Formula; Symmetry; System; Method; Remark; Result; experimental value
InAlAsSb; Pmc21; on the lattice of InAlPSb; PET-OMAD-S (machine-learned potential); -; B0 67 GPa; -
Sn; P63/mmc; -; GFN1-xTB (tight binding); -; B0 58 GPa; Sn (I41/amd): bulk modulus = 52 GPa
1T-PtS₂; P3̄m1; -; DD-PBE0; -; calculated E_gap 1.02 eV; band gap = 0.95 eV
cesium osmium fluoride (CsOsF₆); R3̄m; +1% [11̄00] uniaxial strain; OFR2; doubtful; reciprocal of the direction-averaged inverse hole effective mass 9.156 m0; -
gamma-Ni₂SiO₄; -; -; r²SCAN; -; V/N 9.3 A^3/atom; volume = 9.30 Å³/atom (296 K, diffraction)
mercury tin sulfide (HgSnS); P3m1; -; r²SCAN; doubtful: the gap is so narrow that the bands may be inverted; reciprocal of the direction-averaged inverse hole effective mass 0.454 m0; -
titanium aluminum nitride (Ti₂AlN); P6₃/mmc; (112̄0) biaxial strain, ε = +0.75%; BLYP; -; D(E) averaged from about 0.2 eV below to about 0.2 eV above EF 0.480 states/eV per atom; -
intermetallic FeCoPt₂Ni₂; P6̄m2; -; MS-PBEl; -; calculated E_gap 0.00 eV; -
ZnGa₂S₂TeSe; P1; -; SevenNet-l3i5 (machine-learned potential); -; formation energy per atom -0.60 eV/atom; -
intermetallic FeGa₃; P4₂/mnm; -0.75% [100] uniaxial strain; HSE; -; V/N 15.4 A^3/atom; unstrained FeGa3 (P42/mnm): volume = 16.12 Å³/atom (diffraction)
zirconium titanium selenide (ZrTi₃Se₁₂); Cm; +0.5% [100] uniaxial strain; r2SCAN+D3(BJ); -; V/N 22.3 A^3/atom; -
Mg3Nb2O8; C2/m; -; GGA-PBEsol; -; formation energy per atom -2.80 eV/atom; -
cadmium scandium tin oxide (CdSc₂SnO₆); R3; -; SevenNet-l3i5 (machine-learned potential); without LO-TO splitting; ω_max(Γ) 610 cm^-1; -
C₁₄F₈S₂; P2₁/c; -; B3PW91; -; calculated direct band gap 4.093 eV; -
magnesium lithium germanide (Mg₄Li₃Ge); R3̄m; with the lattice vectors of Mg₄Ag₃Ge; HSE; -; calculated E_gap 0.00 eV; -
Cu₂ZnPbS₂Se₂; Fmm2; -; LDA; -; V/N 21.6 A^3/atom; -